{"formula": "zircon-type LuVO4", "sg": "I41/amd", "xc": "vdW-DF-cx", "lattice constant a [Å]": 7.022, "lattice constant c [Å]": 6.203, "expt.": "a = 7.023, c = 6.231 Å (powder XRD at ambient conditions)"}